Simulation summary

When MgF2 (P42/mnm) is measured, the volume is 10.88 Å³/atom (diffraction). According to DFT-r2SCAN, orthorhombic MgF2 (Pnma) has a volume of 11.6 Å³ per atom.
According to our DFT code (PBE, five facets), the L1_2-type compound Pd3Y at a richness in yttrium of 0.36 has a share of {100} facets of 20.7 %, a spread of the work function of 329 meV and a mean surface stress of 0.896 N/m.
According to DFT-r2SCAN, the (10-14) rhombohedral AcBaTe2 surface (R-3m) has a work function of 2.27 eV.
At the DFT-r2SCAN level, Nb4N5 (I4/m) shows a density of 7.24 g/cm³, an energy above competing phases of 26 meV/atom, a cohesive energy of 6.75 eV/atom and a states at Fermi level of 0.20 per eV per atom.
At the DFT code (PBEsol) level, Si: silicon with 2 B and 1 N added, and 2 Si removed, in charge state −1, structure fec7cb shows an energy from the start of -0.39 eV.
According to DFT-r2SCAN, RaBaPt2Si2 (P21) has a density of 8.84 g/cm³, an energy above competing phases of 2 meV/atom, a cohesive energy of 5.04 eV/atom and a states at Fermi level of 0.21 per eV per atom.
According to DFT-r2SCAN, trigonal Al4HoNaC4 (P-3m1) has a mean surface energy of the equilibrium shape of 1.14 J/m², a share of the equilibrium shape on its main form of face of 48 %, a flatness of the equilibrium shape of 1.89, an elongation of the equilibrium shape of 1, a sphericity of the equilibrium shape of 0.80 and a formation energy of a 5 nm particle of -0.166 eV per atom.
According to our DFT code (r2SCAN), GaSe, doped with 10^17.9 cm⁻³ Zn, grown at 900 °C with anion share 0.7 (remark: in holes, at the solubility limit) has a log10 of the doping limit per cm³ of 17.96.
According to r2SCAN+rVV10, the (110) cubic Ga4Si surface (F-43m) has a surface energy of 0.50 J/m².
At the DFT-r2SCAN level, the (102) tetragonal Pt5Si2 surface (I4/mcm) shows a work function of 5.27 eV.
At the DFT-r2SCAN level, triclinic Ni3Gd5 (P-1) shows a net magnetic moment of 4.86 μB per atom.
At the DFT-HSE06 level, tetragonal AlNaH4 (I41/a) shows a theoretical band gap of 5.81 eV.
At the DFT-HSE06 level, NbIO6 (P21/c) shows a theoretical least direct gap of 3.14 eV.
According to DFT-r2SCAN, monoclinic PbPt2Y2Gd3 (C2/m) has a density of 9.77 g/cm³, an energy above competing phases of 86 meV/atom, a cohesive energy of 5.17 eV/atom and a states at Fermi level of 0.61 per eV per atom.
As measured, ZrGeTe (tetragonal ZrSiS-type (PbFCl-type), P4/nmm) has a band gap of 0 eV (metallic, no gap). At the DFT-r2SCAN level, ZrGeTe (I4/mmm) shows a theoretical band gap of 0.00 eV.
According to DFT-r2SCAN, interstitial H in SmPdAl (P-62m) (remark: 4f moments left out) has a binding energy of one added H atom of 0.29 eV, a volume that one added H atom takes up of 4.6 Å³ and a change of the cell's net moment with one H atom added of 0.80 μB.
According to r2SCAN+rVV10, orthorhombic Zn2NBr (Pna21) has a net magnetic moment of 0.00 μB per atom.
At the DFT-r2SCAN level, the (112) tetragonal ZrRu2Sb surface (I4/mmm) shows a surface energy of 1.27 J/m².
According to VASP (PBEsol), GaSb doped with silicon (10^17.6 cm⁻³) and boron (10^19.2 cm⁻³) and annealed at 450 °C following growth at 625 °C in 10^−2 bar of hydrogen with anion share 0.5 has a log10 of the holes per cm³ of 19.65, an acceptor level of 0.0101 eV, a log10 of the compensating charge per cm³ of 14.55 and a supersaturation of 0.855 eV.
According to DFT-r2SCAN, tetragonal Sn2AlNb4Si (I4/mcm) has a theoretical band gap of 0.00 eV.
At the DFT-r2SCAN level, trigonal Y2O2Te (P-3m1) shows a mean surface energy of the equilibrium shape of 0.50 J/m², a share of the equilibrium shape on its main form of face of 96 %, a flatness of the equilibrium shape of 1, an elongation of the equilibrium shape of 1.47, a sphericity of the equilibrium shape of 0.79 and a formation energy of a 5 nm particle of -3.078 eV per atom.
At the DFT-r2SCAN level, orthorhombic Al6LaBa (Pmma) shows a theoretical band gap of 0.00 eV.
According to DFT-r2SCAN, melilite-type ZnCa2Ge2O7 has a density of 4.10 g/cm³, an energy above competing phases of 29 meV/atom and a cohesive energy of 5.13 eV/atom.
According to r2SCAN+rVV10, K2C2 (Immm) has a formation energy of 0.15 eV per atom.